{"compound": "Mg₆Si₂NF", "space_group": "Fm-3m", "system": "ε_biax = +1.6% in the (111) plane", "method": "PBEsol", "calculated bandgap [eV]": 0.00}
{"compound": "wurtzite-derived Mg₂PN₃", "system": "[001] axis strained uniaxially by +0.75%", "method": "PBEsol", "calculated bandgap [eV]": 3.61, "measured": "unstrained Mg2PN3 (Cmc21): band gap = 5.3 eV (powder, N K-edge X-ray emission and absorption spectroscopy)"}
{"compound": "NbNi2", "space_group": "P63/mmc", "system": "-1% biaxial strain in the (0001) plane", "method": "r2SCAN", "calculated bandgap [eV]": 0.00}
{"compound": "PbN₃I", "space_group": "P2₁/m", "method": "HSE06", "remark": "doubtful: this method may have relaxed the cell to another structure than the given one", "calculated bandgap [eV]": 3.36}
{"compound": "InAlSb2", "space_group": "R3m", "system": "+1% biaxial strain in the (0001) plane", "method": "HSE06", "calculated bandgap [eV]": 0.91}
{"compound": "CH₃Cl₃Sn", "space_group": "Pnma", "method": "rVV10", "calculated bandgap [eV]": 3.25}
{"compound": "Cd₄HgSe₂Te₃", "space_group": "R3m", "system": "under an applied pressure of 2 GPa", "method": "r2SCAN", "calculated bandgap [eV]": 0.39}
{"compound": "K₅AuBi₂", "space_group": "R-3m", "method": "HSE06", "calculated bandgap [eV]": 0.78}
{"compound": "Cu₂HfTe₃", "space_group": "Imm2", "method": "PBEsol", "calculated bandgap [eV]": 0.42}
{"compound": "Al₂InGaSe₂S₂", "space_group": "Cm", "system": "Cm atomic arrangement with 67% mixed pairs", "method": "r2SCAN+D3(BJ)", "calculated bandgap [eV]": 1.95}
{"compound": "C₁₄H₂₄N₂NiO₁₅P₄", "space_group": "C2/c", "system": "under an applied pressure of 1.5 GPa", "method": "r2SCAN", "calculated bandgap [eV]": 2.95}
{"compound": "Cs₃NbO₄", "space_group": "Imm2", "method": "PBEsol", "calculated bandgap [eV]": 3.50}
{"compound": "B20 RuGe", "space_group": "P2₁3", "method": "r2SCAN0", "remark": "doubtful", "calculated bandgap [eV]": 1.37, "measured": "band gap = 0.15 eV (B20 cubic, ceramic, electrical resistivity)"}
{"compound": "Zr₃S₅Se", "space_group": "P3m1", "method": "r2SCAN+D3(BJ)", "calculated bandgap [eV]": 0.36}
{"compound": "Ti₂VSi₃", "space_group": "Amm2", "system": "ε_biax = +0.5% in the (010) plane", "method": "PBEsol", "calculated bandgap [eV]": 0.00}
{"compound": "fergusonite GdNbO₄", "system": "[010] axis strained uniaxially by -1%", "method": "HSE06", "remark": "doubtful: the k-points may have missed a band edge, or a crossing of bands", "calculated bandgap [eV]": 5.14, "measured": "unstrained GdNbO4 (monoclinic fergusonite, C2/c): band gap = 4.93 eV (powder, UV-vis diffuse reflectance)"}
{"compound": "Al₃Cu₂Co₂", "space_group": "C2/m", "method": "MS1", "calculated bandgap [eV]": 0.00}
{"compound": "Mg₂Mo₃O₈", "space_group": "C2/m", "method": "OFR2", "calculated bandgap [eV]": 0.00}
{"compound": "SiSe₂", "space_group": "P-3m1", "method": "revM11", "calculated bandgap [eV]": 5.45, "measured": "SiSe2 (phase not stated): band gap = 2.4 eV"}
{"compound": "La3Fe2Ge2", "space_group": "Immm", "method": "r2SCAN", "calculated bandgap [eV]": 0.00}
{"compound": "MgGa2GeN4", "space_group": "Pmm2", "method": "AK13", "calculated bandgap [eV]": 1.77}
{"compound": "CO₂-III", "system": "under an applied pressure of 4 GPa", "method": "RS-DDH", "calculated bandgap [eV]": 11.30}
{"compound": "Pb3Hg2S4Te", "space_group": "Imm2", "system": "on the lattice of Cd3Hg2S4Te", "method": "HSE06", "calculated bandgap [eV]": 1.05}
{"compound": "VCu₃", "space_group": "Pm-3m", "method": "WC", "calculated bandgap [eV]": 0.00}
{"compound": "In₂AlGaP₂As₂", "space_group": "P2", "method": "HSE06", "calculated bandgap [eV]": 1.60}
{"compound": "Cu2SnP2", "space_group": "P-3m1", "method": "HSE06", "calculated bandgap [eV]": 0.00}
{"compound": "CuO", "space_group": "P3221", "method": "rev-vdW-DF2", "calculated bandgap [eV]": 0.00}
{"compound": "AgPbOBr", "space_group": "P4/nmm", "method": "optB88-vdW", "calculated bandgap [eV]": 0.25}
{"compound": "Al₇Sb₅As₂", "space_group": "R3m", "system": "+2% equibiaxial strain in (0001), other strain components zero", "method": "WC", "calculated bandgap [eV]": 0.42}
{"compound": "BeZnHgSe₃", "space_group": "Cm", "method": "HSE06", "calculated bandgap [eV]": 1.81}
{"compound": "Al5Sb4As", "space_group": "R-3m", "method": "HSE12s", "calculated bandgap [eV]": 0.00}
{"compound": "melilite-type Ba₂CuGe₂O₇", "method": "PBEsol", "calculated bandgap [eV]": 0.24}